vdW-DF2 predicts that O substituting for F in SnFBr (P21/m) (1 in 12) has a computed max. energy gap near EF of 2.140 eV and a computed energy separation between the highest filled and lowest empty states of 0.000 eV.
DD-RSH-CAM gives a neutral bismuth vacancy (V_Bi) in tetragonal BiSO (I4/mmm) (supercell of 30 atoms) (remark: doubtful) a computed max. energy gap near EF of 1.043 eV, a total spin magnetic moment of the cell of 1 μB and a largest atomic spin magnetic moment of 0.062 μB.
DD-RSH-CAM predicts that substitutional tantalum on the aluminum site (Ta_Al) in monoclinic tungsten aluminum oxide (WAlO4) (C2/m) (site fraction 1/6) has a computed max. energy gap near EF of 2.010 eV and a computed energy separation between the highest filled and lowest empty states of 0.249 eV.
M05-2X gives substitutional arsenic on the sulfur site (As_S) (5-fold site) in monoclinic Ba2SiO2S2 (P21/m) (site fraction 1/8) (remark: doubtful) a computed max. energy gap near EF of 3.816 eV.
DFT (LDA) predicts that a neutral gallium self-interstitial (Ga_i) in orthorhombic Ga3Al3As4Sb2 (Pmm2) (supercell of 24 atoms) has a computed max. energy gap near EF of 0.240 eV and a computed energy separation between the highest filled and lowest empty states of 0.000 eV.
r2SCAN0 gives rhombohedral magnesium cobalt copper oxide (Mg2Co3CuO8) (R3m) (remark: doubtful) a computed max. energy gap near EF of 2.273 eV.
DD-PBE0 predicts that substitutional gallium on the bismuth site (Ga_Bi) in eulytine (bismuth orthosilicate) (site fraction 1/8) has a computed max. energy gap near EF of 4.877 eV and a computed energy separation between the highest filled and lowest empty states of 4.877 eV. Experimentally, undoped Bi4Si3O12 (I-43d) has an optical gap of 4.35 eV (single crystal, transmission cut-off wavelength).
hybrid DFT (HSE06) gives a neutral germanium vacancy (V_Ge) (site 1 of 2) in tetragonal ZrGe5N8 (I-4) (supercell of 28 atoms) a computed max. energy gap near EF of 1.337 eV, a computed energy separation between the highest filled and lowest empty states of 1.337 eV, a total spin magnetic moment of the cell of 4 μB and a largest atomic spin magnetic moment of 0.682 μB.
DFT (r2SCAN) gives Nb substituting for Pt (site 1 of 2) in a sheet of HfTiPt2Se8 (1 in 4) a computed max. energy gap near EF of 0.495 eV and a computed energy separation between the highest filled and lowest empty states of 0.495 eV.
hybrid DFT (HSE06) gives substitutional silver on the strontium site (Ag_Sr) in monoclinic SrV2O6 (strontium metavanadate) (C2/m) (site fraction 1/6) a computed max. energy gap near EF of 2.067 eV, a computed energy separation between the highest filled and lowest empty states of 1.798 eV, a total spin magnetic moment of the cell of 1 μB and a largest atomic spin magnetic moment of 0.510 μB.
AM05 gives orthorhombic potassium gold selenide (KAuSe) (Cmcm) a computed max. energy gap near EF of 1.836 eV and a computed energy separation between the highest filled and lowest empty states of 1.836 eV.
hybrid DFT (HSE06) gives orthorhombic calcium vanadium nitride (Ca3VN3) (Cmcm) a computed max. energy gap near EF of 1.882 eV and a computed energy separation between the highest filled and lowest empty states of 1.882 eV.